Computed values

- tetragonal Ru$_{3}$V$_{2}$Y [#123], at 9 GPa: DFT-PBEsol volume 14.5 Å³/atom
- cubic SnMg$_{2}$Se$_{4}$ [#227], -0.8% biaxial strain in the (001) plane: DFT-r2SCAN volume 24.6 Å³/atom
- Ge₄SeSTe₂ [I-4, tetragonal]: SevenNet-l3i5 (machine-learned potential) volume 27.3 Å³/atom
- rhombohedral Hf$_{2}$BiKO$_{6}$ [#146]: optB88-vdW volume 14.2 Å³/atom
- YPt2Ni [P4/mmm]: DFT-r2SCAN volume 16.3 Å³/atom
- Ca5Bi2O2 [P4/mmm], +1.2% biaxial strain in the (001) plane: PBEsol+D3 volume 23.5 Å³/atom
- monoclinic C$_{18}$H$_{10}$Br$_{2}$O$_{2}$S$_{2}$ [#14]: rVV10 volume 11.5 Å³/atom
- monoclinic Ga$_{5}$AlIn$_{2}$P$_{6}$As$_{2}$ [#6]: PET-MAD-S 1.6 (machine-learned potential) volume 22.3 Å³/atom
- hexagonal indium(III) arsenide [#194]: DFT-r2SCAN volume 23.3 Å³/atom; vs expt.: InAs (F-43m): volume 27.79 Å³/atom (diffraction)
- trigonal HfSc$_{2}$Ba$_{3}$O$_{9}$ [#164], +0.5% biaxial strain in the (0001) plane: DFT-r2SCAN volume 14.7 Å³/atom
- tetragonal CuAg$_{5}$Ni$_{4}$ [#123]: MACE-MPA-0 (machine-learned potential) volume 14.5 Å³/atom
- Sc2GeAt2 [R-3m], -1% biaxial strain in the (0001) plane: r²SCAN+D3(BJ) volume 29.3 Å³/atom